Q: What does PBE+D3(BJ) give for a freestanding sheet of TaSe2 (P6_3/mmc, hexagonal) (1 monolayer)?
A: The cleavage energy is 0.55 J/m2.

Q: What does GGA-PBE give for Li6GeMoO8 (P2, monoclinic)?
A: The lattice constant a is 4.973 Å, the lattice constant b is 6.083 Å, the lattice constant c is 5.076 Å and the β of the conventional cell is 107.7 °.

Q: What does GGA-PBEsol give for the (11-20) face of MgGaAlO4 (R3m, rhombohedral) (7.9 Å thick film)?
A: The electron affinity is 3.31 eV.

Task: estimate the GGA-PBE result for a neutral vacant Ge site in Cu2SrGe2 (I4/mmm, tetragonal) (25-atom supercell, elemental reference states) (remark: doubtful: it includes the strain energy of another functional's geometry).
Answer: defect formation energy 1.80 eV

Task: estimate the WC result for a (010) film of TaNb3Ru4 (about 12 Å thick (on the ordered crystal's own axes), with W for the outermost Nb).
Answer: density of states within about 0.2 eV of the Fermi level 0.816 states/eV per atom

Q: What does PBE+D3(BJ) give for a substitutional Ta impurity at the Cr site in CrO3 (Ama2, orthorhombic) (Ta doping level: 12.5%)?
A: The calculated gap between filled and empty levels is 0.848 eV.

Task: estimate the r2SCAN meta-GGA result for TiSnO4 (Pmmm, orthorhombic).
Answer: bulk modulus 221 GPa

Task: estimate the GGA-PBEsol result for a (111) film of NbCd3 (about 12 Å thick).
Answer: lattice constant a 5.983 Å, mean distance to the nearest neighbour 2.937 Å and height between the outermost atoms 9.966 Å

Task: estimate the GGA-PBE result for TiZr2HfN4 (P4/mmm, tetragonal).
Answer: energy of formation -1.72 eV/atom

Q: What does GGA-PBEsol give for the (11-20) face of Al2PAs (R3m, rhombohedral) (7.9 Å thick film)?
A: The surface energy is 0.87 J/m2.

Q: What does DFT-LDA give for a substitutional P impurity at the Si site (next to 4 Si) in Si3C (P-4m2, tetragonal) (16.7% P doping, +1.2% biaxial strain in the (001) plane)?
A: The density of states within about 0.4 eV of the Fermi level is 0.229 states/eV per atom.

Task: estimate the GGA-PBE result for a neutral vacant In site in AlInO3 (P6_3/mmc, hexagonal) (30-atom supercell, elemental reference states).
Answer: defect formation energy 8.20 eV

Task: estimate the SCAN result for BiRu3Hf3AsP (P-6, hexagonal).
Answer: density of states within about 0.4 eV of the Fermi level 0.433 states/eV per atom

Q: What does PBE+D3(BJ) give for a freestanding sheet of 3R-MoSSe (R3m, rhombohedral) (1 monolayer) (remark: doubtful)?
A: The ionization energy is 6.01 eV.

Q: What does MACE-MPA-0 (machine-learned potential) give for a substitutional W impurity at the Ti site in TiZrHfN3 (P3m1, trigonal) (substituted fraction x = 1/4)?
A: The substitution energy is 3.11 eV.

Q: What does r2SCAN meta-GGA give for a neutral vacant Al site in θ-CuAl2 (aluminum-rich, 24 atoms/cell)?
A: The defect formation energy is 1.37 eV.

In the lab, ZnTe (P63mc) shows an optical gap of 3.13 eV (nanostructure, 1.5 nm, (11-20) face, UV-Vis absorption).
Task: estimate the HSE06@PBE result for the (11-20) face of wurtzite ZnTe (P6_3mc, hexagonal) (8.7 Å thick film).
Answer: calculated band gap 2.76 eV

Experimentally, bulk GaN (zincblende, F-43m) has a band gap of 3.28 eV (0 K).
Task: estimate the PBE0@PBE result for the (110) face of zinc blende GaN (9.6 Å thick film).
Answer: calculated band gap 3.51 eV

Q: What does GGA-PBE give for a neutral Te vacancy (site 2 of 6) in a sheet of ScBiSb2Te6 (20-atom cell, from the pure elements) (remark: doubtful: it includes the strain energy of another functional's geometry)?
A: The defect formation energy is 1.36 eV.

Q: What does GGA-PBE give for the (010) face of Zn2CdMgO4 (Amm2, orthorhombic) (4.0 Å thick film)?
A: The mean distance to the nearest neighbour is 1.966 Å, the distance between the film's outermost nuclei is 2.844 Å and the shortest distance between two atoms is 1.936 Å.

Q: What does GGA-PBEsol give for a neutral vacant Sn site (next to 1 Si and 3 Sn) in SiSn (R3m, rhombohedral) (supercell of 32 atoms)?
A: The density of states within about 0.4 eV of the Fermi level is 0.259 states/eV per atom.

Q: What does GGA-PBEsol give for the (11-20) face of NbCrC2 (P-6m2, hexagonal) (8.7 Å thick film) (remark: doubtful: it includes the strain energy of another functional's geometry)?
A: The surface energy is 2.91 J/m2.

Q: What does GGA-PBE give for the (110) face of AgLiF2 (I-42d, tetragonal) (5.5 Å thick film)?
A: The mean distance to the nearest neighbour is 1.901 Å, the distance between the film's outermost nuclei is 4.410 Å and the shortest distance between two atoms is 1.782 Å.

Task: estimate the EAM (force field) result for the (110) surface of CoPd2Ni2 (I4mm) (5.6 Å film).
Answer: surface energy 1.71 J/m2

Experimentally, bulk Al2O3 (θ, C2/m) has a band gap of 7.4 eV.
Task: estimate the PBE0@PBE result for the (100) face of θ-Al2O3 (C2/m, monoclinic) (11.6 Å thick film).
Answer: calculated band gap 6.82 eV

Q: What does HSE06@PBE give for a sheet of 4H-CdI2 (P63mc) (3 layers)?
A: The electron affinity is 3.71 eV.

Task: estimate the GGA-PBEsol result for a neutral Mn-on-Ga antisite in MnPtGa (P63/mmc) (36-atom cell, from the pure elements).
Answer: defect formation energy 1.66 eV

Task: estimate the r2SCAN meta-GGA result for the (010) face of Al4TaTi (Amm2, orthorhombic) (3.9 Å thick film).
Answer: work function 4.18 eV

Q: What does r2SCAN meta-GGA give for the (110) face of Al2CuNi (P4/mmm, tetragonal) (10.2 Å thick film)?
A: The surface energy is 1.48 J/m2.

Task: estimate the r2SCAN meta-GGA result for Mg2Zn2SiGeS8 (C2/m).
Answer: mean distance from Ge to its 6 nearest neighbours 2.439 Å and mean distance from Si to its 6 nearest neighbours 2.357 Å

Task: estimate the GGA-PBE result for the (10-10) face of FeNi (R-3m, rhombohedral) (3.6 Å thick film).
Answer: net moment 1.82 μB/atom

Task: estimate the MS2 result for Al2Ga4As3P3 (P1, triclinic) (remark: doubtful: it includes the strain energy of another functional's geometry).
Answer: energy of mixing from Ga2AlP3 and Ga2AlAs3 in the Cc structure 9.321 meV/atom